crystal, measured, method, calculated smallest direct gap [eV]
vacancy-ordered double perovskite Cs2ZrBr6, "Cs2ZrBr6 (Fm-3m): optical gap = 3.76 eV (nanostructure, UV-visible absorption onset)", r²SCAN+rVV10, 3.127